SnPb₃C₄ in P3m1, No. 156 by MACE-MPA-0 (machine-learned potential) => volume 18.3 Å³ per atom
Ga₃ScO₆ in R32, No. 155 by r2SCAN => volume 10.2 Å³ per atom
Ti₄V₃N₇ in C2/m, No. 12 by PBEsol => volume 8.9 Å³ per atom
alpha-CsPbI₃ by PET-OMAD-S (machine-learned potential) => volume 48.7 Å³ per atom; vs observed: CsPbI3 (Pnma): volume 47.46 Å³/atom (295 K, diffraction)
wurtzite MgSe by PBE => volume 27.0 Å³ per atom
clausthalite (PbSe) by PBE => volume 30.1 Å³ per atom; vs observed: volume 28.71 Å³/atom (diffraction)
La in Im3̄m, No. 229 by PBE => volume 38.0 Å³ per atom; vs observed: La (Fm-3m): volume 37.03 Å³/atom (diffraction)
NaMg₄LaSb₄ in P2/m, No. 10 by BLYP+D3 => volume 28.8 Å³ per atom
RhCo₃ in P2₁/m, No. 11 by SevenNet-l3i5 (machine-learned potential) => volume 11.9 Å³ per atom
SnReSe₂Te₂ in Pm, No. 6 by rev-vdW-DF2 => volume 25.6 Å³ per atom
KCdAs in P4/nmm, No. 129 by PBEsol => volume 26.9 Å³ per atom
rock-salt HfN in Fm3̄m, No. 225 by PBE => volume 11.8 Å³ per atom; vs observed: volume 11.53 Å³/atom (diffraction)